First-principles data

Mg6CuGa2 [P-62m], neutral Ga vacancy, 27-atom cell, from the pure elements | mBEEF (remark: doubtful: it includes the strain energy of another functional's geometry) | formation energy: 0.94 eV
Cs<sub>2</sub>CuBrCl<sub>6</sub> [I4/mmm] | PBEsol (remark: doubtful) | static dielectric constant κ: 17.1
D019 Ti3Sn [P63/mmc], Ag substituting for Sn, 8.33% Ag | r²SCAN | cell length a: 5.875 angstrom | lattice parameter c: 4.754 angstrom | mean distance between the dopant and its 12 nearest neighbours: 2.922 angstrom | change in cell volume per atom: -0.385 %
PdRh<sub>2</sub>Se<sub>4</sub> [Fd-3m] | WC | electronic DOS in a window of about ±0.4 eV centered on the Fermi energy: 0.528 states/eV per atom
InGaAl2N4 [P-42c], neutral Al vacancy (site 1 of 2), 32-atom cell | r²SCAN | net spin magnetization integrated over the cell: 3 Bohr magnetons | max. atomic spin moment m<sub>s</sub>: 0.563 Bohr magnetons
AlB2-type YB<sub>2</sub> | LDA | electronic DOS in a window of about ±0.4 eV centered on the Fermi energy: 0.341 states/eV per atom
ordered K<sub>2</sub>CuAs<sub>0.5</sub>Sb<sub>0.5</sub> [Amm2], tellurium atom occupying an arsenic lattice site (TeAs), 1 in 4 | HSE06 | theoretical largest energy gap near the Fermi level: 1.388 eV | theoretical HOMO-LUMO gap: 0.000 eV
Ga2GeTe [I-42d], (110) surface, 16.8 Å film | r²SCAN | EA: 3.97 eV
CaCuO<sub>2</sub> [Cmcm] | r2SCAN+D3(BJ)-ATM | electronic DOS in a window of about ±0.2 eV centered on the Fermi energy: 0.170 states/eV per atom
ordered Cd<sub>0.5</sub>Zn<sub>0.5</sub>Te [R3m], neutral tellurium antisite on the cadmium site (TeCd) (site 4 of 4), 48-atom cell, from the pure elements | PBEsol | formation energy: 2.21 eV
Ca<sub>3</sub>Ag<sub>2</sub>(100) slab [P4/mbm], 12.0 Å film | r²SCAN | γ<sub>surf</sub>: 0.69 J m-2
hcp Fe, substitutional germanium atom (GeFe), 1 in 36 | r²SCAN | cell length a: 2.536 angstrom | lattice parameter c: 4.388 angstrom | mean distance between the dopant and its 12 nearest neighbours: 2.595 angstrom | change in cell volume per atom: 23.96 %
La<sub>2</sub>AlSi, film, in (110) orientation,, about 10 Å thick (on the ordered crystal's own axes) | PBEsol | cell length a: 7.393 angstrom | lattice parameter b: 8.879 angstrom | mean NN distance: 2.759 angstrom | thickness d from the bottommost to the topmost atom: 9.361 angstrom
ordered Al<sub>0.5</sub>In<sub>1.5</sub>Ge<sub>2</sub>O<sub>7</sub> [R-3m] | r²SCAN | formation energy from the elements: -1.96 eV per atom
Ti<sub>3</sub>In<sub>2</sub> [R-3m] | PBEsol | cell volume per atom: 18.3 Å3/atom
RuTlOCl<sub>4</sub> [C2/m], 2D form, 1 layer | rVV10 (remark: doubtful) | electronic DOS in a window of about ±0.2 eV centered on the Fermi energy: 0.492 states/eV per atom
Ti<sub>5</sub>VN<sub>3</sub> [Cmmm] | PBEsol | electronic DOS in a window of about ±0.4 eV centered on the Fermi energy: 0.538 states/eV per atom
PdSe<sub>6</sub>I<sub>2</sub> [P-1] | EV93 (remark: doubtful) | hole effective mass (harmonic mean over directions): 1.272 m_0
YAlO<sub>3</sub> [R-3c], titanium atom occupying an yttrium lattice site (TiY), 1 in 8 | B1WC | theoretical largest energy gap near the Fermi level: 2.453 eV | theoretical HOMO-LUMO gap: 2.398 eV | net spin magnetization integrated over the cell: 1 Bohr magnetons | max. atomic spin moment m<sub>s</sub>: 0.897 Bohr magnetons
ordered Mg<sub>0.5</sub>Zn<sub>0.5</sub>SiP<sub>2</sub> [I-4], arsenic atom occupying a phosphorus lattice site (AsP), 1 in 16 | LDA (remark: doubtful: it includes the strain energy of another functional's geometry) | energy of substitution: 0.32 eV
TaMoS<sub>3</sub>Te [Pm], neutral sulfur vacancy (VS) (site 6 of 6), 24-atom cell | HISS | electronic DOS in a window of about ±0.4 eV centered on the Fermi energy: 0.230 states/eV per atom
ordered TaW<sub>0.5</sub>Mo<sub>0.5</sub>C<sub>2</sub> [P3m1], neutral tantalum antisite on the tungsten site (TaW), 32-atom cell | HSE06 | electronic DOS in a window of about ±0.4 eV centered on the Fermi energy: 0.414 states/eV per atom
InSn<sub>5</sub> [Cmmm] | r²SCAN (remark: doubtful) | electronic DOS in a window of about ±0.2 eV centered on the Fermi energy: 0.465 states/eV per atom
KBa<sub>2</sub>BiO<sub>5</sub> [Immm], phosphorus atom occupying an oxygen lattice site (PO) (next to 1 Bi), 1 in 20 | r²SCAN | net spin magnetization integrated over the cell: 1 Bohr magnetons | max. atomic spin moment m<sub>s</sub>: 0.533 Bohr magnetons
delafossite AgAlO2 [R-3m], S substituting for O, 1 in 26 | r²SCAN | theoretical largest energy gap near the Fermi level: 1.761 eV | theoretical HOMO-LUMO gap: 1.761 eV [experiment: undoped AgAlO2 (3-layer polytype, R-3m): band gap 3.2 eV (powder, diffuse reflectance)]
ordered GaP<sub>0.125</sub>As<sub>0.5</sub>Sb<sub>0.375</sub> [R3m], neutral gallium vacancy (VGa) (site 7 of 8), 48-atom cell | r²SCAN (remark: doubtful) | net spin magnetization integrated over the cell: 1 Bohr magnetons
Y4CoNi3Sn2 [Cm] | PBEsol | cell volume per atom: 19.5 Å3/atom
Hf<sub>2</sub>VSi<sub>2</sub>Ge [Cmmm] | PBEsol | bulk modulus B: 139 GPa
ScTa<sub>2</sub>Ru [Immm] | PBEsol | electronic DOS in a window of about ±0.2 eV centered on the Fermi energy: 0.743 states/eV per atom | mean Fermi velocity ⟨v<sub>F</sub>⟩: 4.012 10⁵ m/s | Voigt–Reuss–Hill shear modulus: 83.42 GPa | E<sub>VRH</sub>: 216.4 GPa | ν<sub>VRH</sub>: 0.297 | aggregate compressional wave velocity V<sub>P</sub>: 4.825 km/s
Cs2N3Br [P4/mbm], neutral Cs vacancy, 24-atom cell | GW (G0W0@r2SCAN) (remark: doubtful: a single step from semilocal orbitals may not be sound here) | theoretical largest energy gap near the Fermi level: 4.501 eV | theoretical HOMO-LUMO gap: 1.123 eV
Hf5In3 [P63/mcm], neutral Hf interstitial, 32-atom cell, In-rich | TM (remark: doubtful: it includes the strain energy of another functional's geometry) | formation energy: 2.17 eV
BaCa<sub>2</sub>Mg [P4/mmm], indium atom occupying a magnesium lattice site (InMg), 1 in 8 | HSE06 | energy of substitution: -0.94 eV